Computed values

In2N5Sc2Y (space group R3m, rhombohedral) was studied in DFT-PBEsol, where its volume equals 12 A^3/atom.
Within DFT-r2SCAN, AgCuIr4 (space group Amm2, orthorhombic) is found to have a volume of 14 A^3/atom.
Within BLYP, thallium monotelluride (space group I4/mcm, tetragonal) is found to have a volume of 40 A^3/atom. Experimentally, TlTe (P42/nmc) has a volume of 31.97 Å³/atom (diffraction).
C20H8N2S4 (space group P21, monoclinic) (at a pressure of 4.5 GPa) was studied in PET-OMAD-S+D3(BJ) (machine-learned potential), where its volume equals 9 A^3/atom. Measurements on C20H8N2S4 (P21) at ambient pressure find a volume of 12.16 Å³/atom (298 K, diffraction).
Within DFT-HSE06, V2CSb (space group P63/mmc) (+3% biaxial strain in the (0001) plane) is found to have a volume of 14 A^3/atom.
Within OFR2, Ba3PbO5 (space group P-43m) is found to have a volume of 21 A^3/atom.
β-tungsten silicide ([0001] axis strained uniaxially by +1%) was studied in DFT-r2SCAN, where its volume equals 13 A^3/atom. Experimentally, unstrained WSi2 (I4/mmm) has a volume of 13.48 Å³/atom (diffraction).
AgAl3Bi2Se2 (space group P-4m2, tetragonal) was studied in DFT-HSE06, where its volume equals 28 A^3/atom.
YbAsO4 (space group I41/amd) (-3% uniaxial strain along [001]) was studied in DFT-PBEsol, where its volume equals 12 A^3/atom. Measurements on unstrained YbAsO4 (I41/amd) find a volume of 12.64 Å³/atom (293 K, diffraction).
Within DFT-r2SCAN, Cu6InSn (space group P-6m2, hexagonal) is found to have a volume of 14 A^3/atom.
Within DFT-r2SCAN, Cl6CoRh (space group R-3, rhombohedral) is found to have a volume of 20 A^3/atom.
Within DFT-r2SCAN, GaRu4Sc2Zn (space group P4/mmm, tetragonal) is found to have a volume of 15 A^3/atom.
Within r2SCAN+D3(BJ), C4H5N2O3P (space group P21/c) (at 3 GPa) is found to have a volume of 9 A^3/atom. In experiments on C4H5N2O3P (P21/c) at ambient pressure, the volume is 10.90 Å³/atom (293 K, diffraction).
Within DFT-HSE06, Ir9TaV2 (space group P4/mmm, tetragonal) is found to have a volume of 14 A^3/atom.
Within DFT-PBEsol, In5GaAlN7 (space group R3m) is found to have a volume of 12 A^3/atom.
C24H18N6 (space group P-1) (+1.2% biaxial strain in the (010) plane) was studied in rVV10, where its volume equals 10 A^3/atom. Experimentally, unstrained C24H18N6 (P-1) has a volume of 10.20 Å³/atom (298 K, diffraction).
Within DFT-PBEsol, Al6CuSb2 (space group P-62m, hexagonal) is found to have a volume of 19 A^3/atom.
Within DFT-PBEsol, CuF5Hg (space group C2/m, monoclinic) is found to have a volume of 14 A^3/atom.
Na2TlPS4 (space group I-42m) was studied in optPBE-vdW, where its volume equals 26 A^3/atom.
ordered Ba0.5Ca0.5Cu4P2 (space group C2/m, monoclinic) (+1.5% (100) biaxial strain) was studied in PET-OMat-S (machine-learned potential), where its volume equals 17 A^3/atom.
AsB4NP2 (space group P3m1, trigonal) (at a pressure of 2.5 GPa) was studied in GFN1-xTB (tight binding), where its volume equals 11 A^3/atom.
Within DFT-r2SCAN, Au4BiIn2Sb (space group Fmmm, orthorhombic) (remark: doubtful: it relaxed to a cell whose proportions differ from the given one's by over 8%) is found to have a volume of 24 A^3/atom.
Within MACE-MPA-0 (machine-learned potential), Zr2PdLi3Al2 (space group P3m1) is found to have a volume of 17 A^3/atom.
AlBa6BiSb (space group P-6, hexagonal) was studied in PET-OMat-S (machine-learned potential), where its volume equals 45 A^3/atom.
Within mBEEF, SrSiTaVO8 (space group P3) is found to have a volume of 14 A^3/atom.
Within PET-OMAD-S+D3(BJ) (machine-learned potential), C6H6INO (space group P21) is found to have a volume of 11 A^3/atom.
Within DFT-r2SCAN, Mg2Zn3S3Te2 (space group R3m) is found to have a volume of 24 A^3/atom.
Within DFT-r2SCAN, Bi2O9Si3 (space group P63/m, hexagonal) (at a pressure of 6 GPa) is found to have a volume of 13 A^3/atom.
Co3NiPd2Pt2 (space group I-4m2, tetragonal) (-0.75% (100) biaxial strain) was studied in DFT-r2SCAN, where its volume equals 13 A^3/atom.
Within SevenNet-l3i5 (machine-learned potential), CuPtZr4 (space group I422, tetragonal) is found to have a volume of 20 A^3/atom.
AgIr2Mo4Pt (space group Pmm2, orthorhombic) (+2.25% (001) biaxial strain) was studied in SevenNet-0 (machine-learned potential), where its volume equals 16 A^3/atom.
Within WC, B3Co2 (space group P63/mmc, hexagonal) is found to have a volume of 8 A^3/atom.